[PBE0] HfSSe (P3m1): calculated maximum gap around the Fermi energy = 1.558 eV, calculated HOMO-LUMO energy gap ΔE_HL = 1.558 eV
[GGA-PBE] Cs4PCl (Pmc21), Cl_P^{0}, 24-atom cell, chemical potentials of the pure elements: E_f = -2.37 eV
[GGA-PBE] Nb8CN7 (P-3m1), B_i^{0}, cell size N_atoms = 32: N(E) within ~0.4 eV of E_F = 0.269 states/eV per atom
[HSE06@PBE] hafnium oxide (HfO2) (Pbca): calculated band gap = 5.84 eV; vs measured: HfO2 (phase not stated): band gap 5.6 eV (approximate, gate dielectric)
[LDA] 4H-tin disulfide (P63mc), 2D slab, 1-layer-thick film: calculated band gap = 1.39 eV; vs measured: bulk SnS2 (4-layer polytype, P63mc): band gap 2.22 eV (optical absorption)
[GGA-PBE] δ′-niobium nitride (P63/mmc), (10-10) face, film 7.7 angstroms in thickness: surface formation energy = 2.15 J/m2
[GGA-PBE] W2Nb (I4/mmm), H_i^{0}, biaxially strained by -1.6% in the (001) plane, cell of 27 atoms: N(E) within ~0.4 eV of E_F = 0.412 states/eV per atom
[GGA-PBE] ZnTe (F-43m): calculated band gap = 1.07 eV; vs measured: band gap 2.26 eV
[HSE03] monoclinic indium niobate, (001) face, film 10.3 angstroms in thickness: calculated smallest direct gap = 3.892 eV
[GGA-PBE] In5Al2P6As (Imm2), Zn substituting for Al (next to 4 P), 1 in 4: energy of substitution = 1.33 eV
[GGA-PBEsol] Al6YLa (P-6m2), V_La^{0}, 48-atom cell, chemical potentials of the pure elements: E_f = 3.43 eV
[LDA] GaIn2As3 (I-4m2), (100) face, film 6.3 angstroms in thickness: IP = 4.94 eV
[GGA-PBEsol] NaNiSe2 (C2/c), (001) surface, 4.9 Å film: N(E) within ~0.2 eV of E_F = 0.741 states/eV per atom
[LDA] Si5C3 (P-43m): calculated Vickers hardness (empirical relation) = 19.42 GPa, polycrystalline P-wave velocity = 10.68 km s⁻¹, polycrystalline transverse sound velocity = 6.530 km s⁻¹, Debye temperature from elastic constants = 933.8 K
[GGA-PBEsol] magnesium orthotellurate (Mg3TeO6) (R-3): static dielectric constant = 9.0
[mBJ] Pb2TeSe (P4/mmm): calculated band gap = 0.49 eV; vs measured: PbSe0.5Te0.5 (alloy, Fm-3m): band gap 0.3 eV (300 K, optical gap)